Simulation summary

At the LDA level, the (1 1 0) fcc cobalt surface (5.0-Å-thick slab) shows a work function Φ of 4.7 eV. As measured, Co (fcc, Fm-3m) has a work function of 5 eV. According to rev-vdW-DF2, a sheet of 4H-NbSe2 in P-6m2 (2 layers) has a work function Φ of 5.8 eV. When NbSe2 (P63/mmc) is measured, the work function is 5.9 eV. According to PBE, the (1 1 0) Co2Cu surface in I4/mmm (5.4-Å-thick slab) has a work function Φ of 4.7 eV. At the PBEsol+D3(BJ) level, the (100) surface of BaAl4 in I4/mmm (13.6 Å film) shows a work function Φ of 3.5 eV. According to RPBE, the (0 0 1) rock-salt hafnium nitride surface in Fm-3m (20.4-Å-thick slab) has a work function Φ of 2.2 eV. As measured, HfN (Fm-3m) has a work function of 3.7 eV. At the PBE level, the (0001) WPb2 surface in P6222 (5.1-Å-thick slab) shows a work function Φ of 3.8 eV. At the PBEsol+D3(BJ) level, the (0 1 0) Ga2AlAs2Sb surface in Imm2 (6.2-Å-thick slab) (remark: doubtful) shows a work function Φ of 4.8 eV. At the PBEsol level, the (11-20) diniobium carbide surface in P-3m1 (4.7-Å-thick slab) shows a work function Φ of 3.5 eV. According to PBEsol, the (10-10) surface of Ti3CN2 in P-3m1 (10.4 Å film) has a work function Φ of 3.9 eV. At the r2SCAN level, the (1 0 1) Zr2Ir surface in I4/mcm (4.3-Å-thick slab) shows a work function Φ of 3.6 eV. At the PBEsol level, the (1 0 0) V2Al5 surface in P4/mbm (4.5-Å-thick slab) shows a work function Φ of 4.2 eV. At the PBE level, the (0 0 1) ordered RuSbTe0.5S0.5 surface in P21 (12.0-Å-thick slab) shows a work function Φ of 4.0 eV. At the vdW-DF level, the (010) surface of HfZr4N5 in Immm (9.1 Å film) shows a work function Φ of 2.0 eV. According to PBE, the (0 1 0) Zr2GaBi surface in Amm2 (3.9-Å-thick slab) has a work function Φ of 4.0 eV. At the r2SCAN+rVV10 level, the (0 0 1) TiCu2 surface in Cmcm (10.9-Å-thick slab) shows a work function Φ of 4.7 eV. At the RPBE level, the (11-20) TiCrC2 surface in R-3m (5.9-Å-thick slab) (remark: doubtful) shows a work function Φ of 3.9 eV.